DFT results

With r2SCAN meta-GGA, we obtain for B$_6$S in R$\bar{3}$m, #166 a density of 2.59 g/cm3, a signed distance to the hull of all other phases (positive above) of 35 meV per atom and a cohesive energy per atom of 5.98 eV per atom.
Calculations on Y$_2$SiS in R$\bar{3}$m, #166 with r2SCAN+rVV10 yield a density of 4.27 g/cm3, a signed distance to the hull of all other phases (positive above) of 59 meV per atom, a cohesive energy per atom of 5.75 eV per atom and a DOS at the Fermi level of 0.21 per eV per atom.
Calculations on LiCoGe2 in Fm-3m with a learned potential, on a structure that the potential relaxed and DFT didn't yield a V$_{MLIP}$ (MLIP-relaxed geometry, not DFT-relaxed) of 12.79 Å³/atom, a MLIP formation energy (MLIP-relaxed structure, no DFT relaxation) of -0.144 eV per atom and a ΔE$_{MLIP}$ vs. competing phases (MLIP-relaxed, not DFT-relaxed) of 125 meV per atom.
Calculations on Mn$_2$CuBi$_2$ in P$\bar{6}$m2, #187 with r2SCAN meta-GGA yield a density of 9.20 g/cm3, a cohesive energy per atom of 2.84 eV per atom and a DOS at the Fermi level of 0.44 per eV per atom.
Calculations on KCrO$_2$ in R3m, #160 with DFT (PBE) yield an E$_f$ of -1.7 eV per atom.
With r2SCAN meta-GGA, we obtain for rhombohedral Ca₂EuTaO₆ in R3̄ a net spin moment of 0.6 Bohr magnetons per atom.
Calculations on VOF2 in P4mm with HSE06+D3 yield a site magnetic moment (max.) of 0.72 Bohr magnetons, a volume magnetization μ$_{0M}$ of 0.00 T and an energy by which FM order is favored over the best competing order of -20 meV per magnetic atom.
Calculations on rock-salt ScSe in Fm-3m with r2SCAN+rVV10 yield a net spin moment of 0.0 Bohr magnetons per atom.
With r2SCAN+rVV10, we obtain for K$_2$PdCl$_4$ in P4/mmm, #123 a calculated bandgap energy of 1.6 eV. Experiment gives it an optical gap of 1.83 eV (single crystal, 8 K, optical absorption).
With r2SCAN+U, we obtain for Rb$_2$Co$_2$O$_5$ in R32, #155 a site magnetic moment (max.) of 2.79 Bohr magnetons, a volume magnetization μ$_{0M}$ of 0.00 T and an energy by which FM order is favored over the best competing order of -444 meV per magnetic atom.
Calculations on Ta$_8$Ir in R$\bar{3}$, #148 with r2SCAN meta-GGA yield a density of 17.34 g/cm3, a cohesive energy per atom of 8.07 eV per atom and a DOS at the Fermi level of 0.81 per eV per atom.
With r2SCAN+D4, we obtain for ZrNbI$_5$ in P$\bar{1}$, #2 an atomic volume of 35 Å³/atom.